{"compound": "sinoite (N2OSi2)", "method": "HSE06@PBE", "theoretical E_gap [eV]": 6.50}
{"compound": "InGaZnO4", "space_group": "R3m", "system": "-1.5% uniaxial strain along [0001], other dimensions held", "method": "PBEsol", "average electron effective mass [m_0]": 0.20, "expt.": "unstrained InGaZnO4 (amorphous): electron mass 0.34 m_e"}
{"compound": "SnGe (tin germanide)", "space_group": "P63mc", "system": "-1.2% uniaxial strain along [0001]", "method": "PW91", "density of states within about 0.2 eV of the Fermi energy [states/eV per atom]": 0.043, "E_strain [meV per atom]": 1.389, "applied uniaxial stress (σ > 0 for tension) [GPa]": -1.204}
{"compound": "NiAs-type MoN", "space_group": "P63/mmc", "method": "PBE", "cell volume per atom [Å3/atom]": 10.0, "expt.": "MoN (P63mc): volume 10.01 Å³/atom (diffraction)"}
{"compound": "W3Al intermetallic", "space_group": "Immm", "system": "+3.6% uniaxial strain along [001]", "method": "r²SCAN+rVV10", "density of states within about 0.2 eV of the Fermi energy [states/eV per atom]": 0.626, "⟨vF⟩ [10⁵ m/s]": 4.125, "E_strain [meV per atom]": 17.08, "applied uniaxial stress (σ > 0 for tension) [GPa]": 9.778}
{"compound": "CGe2PbSi2", "space_group": "P3m1", "method": "PBEsol", "density of states within about 0.2 eV of the Fermi energy [states/eV per atom]": 0.306}
{"compound": "ZrTiCo2Bi2 intermetallic", "space_group": "P-4m2", "method": "PET-OMat-S+D3(BJ) (machine-learned potential)", "remark": "without LO-TO splitting", "ω_max(Γ) [1/cm]": 251}
{"compound": "CdZnSeTe", "space_group": "P3m1", "system": "-3% uniaxial strain along [1-100]", "method": "Stillinger-Weber (force field)", "cell volume per atom [Å3/atom]": 27.7}
{"compound": "Ti2Nb2CoRu3 intermetallic", "space_group": "Fmmm", "method": "PBEsol", "remark": "doubtful", "a-axis length [Å]": 6.140, "b lattice parameter [Å]": 8.652, "lattice constant c [Å]": 8.727, "mass density [g/cm^3]": 9.223, "average distance from each atom to its closest neighbor [Å]": 2.652, "d_min(Nb–first shell) [Å]": 2.652}
{"compound": "4H-CSi", "system": "at 10 GPa", "method": "CHGNet 0.3.0 (machine-learned potential)", "cell volume per atom [Å3/atom]": 10.0, "expt.": "CSi (51-layer polytype, R3m) at ambient pressure: volume 10.34 Å³/atom (diffraction)"}
{"compound": "LaFeO3 (lanthanum iron oxide)", "space_group": "R3m", "method": "PBE", "net magnetization [μB/atom]": 0.00, "expt.": "LaFeO3 (orthorhombic perovskite, Pnma): saturation moment per atom 0.0088 μB (single crystal, in a saturating field, weak ferromagnetic moment of canted antiferromagnet, bulk)"}
{"compound": "GaNbO4", "space_group": "C2/m", "system": "+1.5% biaxial strain in the (010) plane", "method": "PET-OMat-S (machine-learned potential)", "E_strain [meV per atom]": 4.553, "average in-plane normal stress (+ tensile, − compressive) [GPa]": 3.592}